First-principles data

## KLaNb2O6 (P4/mmm)
DFT-PBE results
density: 5.731 g/cm3
mean NN distance: 2.182 Å
length of lattice vector a: 4.070 Å
unit-cell edge length c: 8.042 Å
⟨d⟩ from the Nb site to its 6 NNs: 2.032 Å

## CaNi2As2 (I4/mmm)
DFT-PBE results
density: 6.058 g/cm3
mean NN distance: 2.531 Å
length of lattice vector a: 4.103 Å
unit-cell edge length c: 10.01 Å
⟨d⟩ from the Ca site to its 16 NNs: 3.212 Å
measured: a = 4.053, c = 9.9 Å

## CsKSnN2 (P-4m2)
DFT-PBEsol results
density: 4.157 g/cm3
mean NN distance: 2.578 Å
length of lattice vector a: 4.321 Å
unit-cell edge length c: 6.819 Å
⟨d⟩ from the K site to its 4 NNs: 2.437 Å

## WVSe2Te2 (P-6m2)
rev-vdW-DF2 results
density: 7.963 g/cm3
mean NN distance: 2.623 Å
length of lattice vector a: 3.439 Å
unit-cell edge length c: 13.19 Å
⟨d⟩ from the V site to its 6 NNs: 2.523 Å

## In4PAs3 (Amm2)
DFT-PBE results
density: 5.149 g/cm3
mean NN distance: 2.634 Å
length of lattice vector a: 4.336 Å
cell length b: 8.678 Å
unit-cell edge length c: 12.26 Å
⟨d⟩ from the In site to its 4 NNs: 2.656 Å

## Ta3Mo3Ga2C4 (P3m1)
DFT-PBEsol results
density: 11.25 g/cm3
mean NN distance: 2.242 Å
length of lattice vector a: 3.062 Å
unit-cell edge length c: 18.51 Å
⟨d⟩ from the Ga site to its 12 NNs: 2.917 Å

## zinc metal (R-3m)
DFT-PBEsol results
density: 7.667 g/cm3
mean NN distance: 2.678 Å
length of lattice vector a: 2.755 Å
unit-cell edge length c: 6.462 Å
⟨d⟩ from the Zn site to its 12 NNs: 2.716 Å
measured: Zn (distorted hcp, P63/mmc): density 7.13 g/cm³

## MgCuAsCl (I-4m2)
DFT-PBE results
density: 4.039 g/cm3
mean NN distance: 2.578 Å
length of lattice vector a: 5.047 Å
unit-cell edge length c: 12.80 Å
⟨d⟩ from the As site to its 2 NNs: 2.582 Å

## H4CuO2Cl2 (C2/m)
DFT-r2SCAN results
remark: not the ground state
density: 2.567 g/cm3
mean NN distance: 1.349 Å
measured: H4CuO2Cl2 (Pmna): density 2540 kg/m³, or 2.54 g/cm³ (298 K)

## copper dialuminide (P-3m1)
DFT-PBEsol results
density: 4.515 g/cm3
mean NN distance: 2.548 Å
length of lattice vector a: 2.845 Å
unit-cell edge length c: 6.168 Å
⟨d⟩ from the Cu site to its 6 NNs: 2.548 Å
measured: CuAl2 (θ, tetragonal, I4/mcm): density 4.34 g/cm³

## disilver sulfide (Fm-3m)
DFT-PBEsol results
density: 7.296 g/cm3
mean NN distance: 2.636 Å
length of lattice vector a: 6.087 Å
⟨d⟩ from the Ag site to its 4 NNs: 2.636 Å
measured: density 6.68 g/cm³ (I, hi-argentite, cubic, 873 K), a = 6.269 Å (high argentite, cubic)

## ScPbSe2I (I-4m2)
DFT-PBEsol results
density: 5.295 g/cm3
mean NN distance: 2.764 Å
length of lattice vector a: 4.478 Å
unit-cell edge length c: 16.80 Å
⟨d⟩ from the Pb site to its 6 NNs: 3.088 Å

## diindium monoxide (Pn-3m)
DFT (LDA) results
density: 6.704 g/cm3
mean NN distance: 2.146 Å
length of lattice vector a: 4.955 Å
⟨d⟩ from the In site to its 2 NNs: 2.146 Å
measured: In2O (phase not stated): density 6.99 g/cm³

## CdHg5S3Te3 (P3m1)
DFT (LDA) results
density: 7.610 g/cm3
mean NN distance: 2.609 Å
length of lattice vector a: 4.338 Å
unit-cell edge length c: 21.34 Å
⟨d⟩ from the Hg site to its 4 NNs: 2.651 Å

## Sn3Zr3P5N3 (P-6)
DFT-PBEsol results
density: 4.236 g/cm3
mean NN distance: 2.220 Å
length of lattice vector a: 9.979 Å
unit-cell edge length c: 3.758 Å
⟨d⟩ from the Zr site to its 2 NNs: 2.071 Å

## PbZrO2Se (P4/mmm)
DFT-PBEsol results
density: 7.323 g/cm3
mean NN distance: 2.369 Å
length of lattice vector a: 4.137 Å
unit-cell edge length c: 5.424 Å
⟨d⟩ from the Pb site to its 4 NNs: 2.925 Å